We ran PET-OMat-S (machine-learned potential) on GeSc2TeS3 [Imm2] (+3.6% biaxial strain in the (001) plane, other dimensions held) and found that its E_strained − E_unstrained is 23.42 meV/atom and its average of the two in-plane principal stresses (tension taken as positive) is 4.107 GPa.
We ran PBE on 3C-GaP and found that its Voigt-Reuss-Hill Poisson ratio ν_VRH is 0.225, its theoretical Vickers hardness (H_v, empirical model) is 7.747 GPa, its polycrystalline longitudinal sound velocity is 6.010 km/s, its aggregate shear-wave velocity V_S is 3.578 km/s and its Debye temperature (elastic) is 428.4 K. Experimentally, it has a Poisson's ratio of 0.244 (isotropic average of measured elastic constants), a Knoop hardness of 945 kgf/mm² (sphalerite, 25 g load), a longitudinal speed of sound of 6.32 km/s (298 K), a transverse speed of sound of 3.75 km/s and a Debye temperature of 446 K (sphalerite).
When CaBe2Ge2-type SmNi2As2 is calculated with PBE, the E_f is -0.82 eV/atom.
We ran HSE06 on Sb4S3Te3 [R3m, rhombohedral] (remark: doubtful: the step to a band edge, which was taken from another method's bands, may not hold here) and found that its calculated min. direct gap is 0.245 eV.